Q: What does SOGGA give for MgZr2Ti(110) in P4/mmm (d_slab = 6.4 Å)?
A: The density of states within about 0.2 eV of the Fermi level is 1.552 states/eV per atom.

Q: What does HSE06 give for Hf5Si3 in P63/mcm?
A: The density of states within about 0.4 eV of the Fermi level is 0.355 states/eV per atom.

Task: estimate the HSE06 result for Al5P2AsSb2(11-20) in R3m (d_slab = 4.1 Å).
Answer: computed band gap 2.48 eV

Q: What does vdW-DF3-opt1 give for a 2D slab of Mo3S3SeTe2 in Cm (1L) (remark: doubtful)?
A: The ionization potential is 5.09 eV.

Task: estimate the r²SCAN+rVV10 result for a Hf-for-Y substitution (Hf(Y)) (site 1 of 3) in Y6NiI10 in P-1 (substituted fraction x = 1/12) (remark: doubtful: it includes the strain energy of another functional's geometry).
Answer: substitution energy 2.21 eV

Experiment gives bulk IrSn4 (I41/acd) a band gap of 0 eV (a metal, no gap).
Task: estimate the HSEsol result for IrSn4(100) in P4/nbm (d_slab = 9.5 Å).
Answer: computed band gap 0.00 eV

Q: What does r2SCAN give for an Au-for-Cu substitution (Au(Cu)) in Sc5Fe2Cu in Fmmm (substituted fraction x = 1/4)?
A: The substitution energy is -1.66 eV.

Q: What does PBEsol+DMFT give for the (110) surface of Ta3MoSi2 in Fmm2 (4.3 Å film)?
A: The largest lasting moment of a d shell in the paramagnet is 0.073 μB, the largest instantaneous moment of a d shell is 1.729 μB and the mass enhancement of the quasiparticles is 1.022.

Q: What does HISS give for Pb3CdSSe3(010) in Cm (d_slab = 6.3 Å)?
A: The electron affinity is 4.09 eV.

Task: estimate the r2SCAN result for a neutral Mo-on-Ni antisite (next to 12 Ni) in MoNi7 in Fm-3m (32-atom cell).
Answer: mean outward shift of the defect site's first shell of neighbours 0.013 Å and largest shift of a host atom 0.013 Å

Q: What does HISS+SOC give for a 2D slab of ordered GaSe0.75S0.25 in C2/m (1L)?
A: The computed band gap is 3.29 eV.

Task: estimate the TM result for a Cd-for-Nb substitution (Cd(Nb)) in cubic Laves phase NbCr2 (substituted fraction x = 1/8).
Answer: density of states within about 0.4 eV of the Fermi level 0.879 states/eV per atom

Task: estimate the MACE-MPA-0 (machine-learned potential) result for YNiAlGa in Cmc21.
Answer: bulk modulus 81 GPa

Task: estimate the r2SCAN result for a P-for-In substitution (P(In)) in delafossite AgInO2 (substituted fraction x = 1/7).
Answer: substitution energy 1.62 eV

Task: estimate the PBEsol result for MoW2Pt6Cu3 in Cmmm.
Answer: computed band gap 0.00 eV

Task: estimate the PBEsol result for a (010)-oriented slab of Cd2HgTe3 (parent-cubic {110} orientation, thickness of about 14 Å, with replacement of the outermost tellurium by selenium).
Answer: computed smallest direct gap 0.638 eV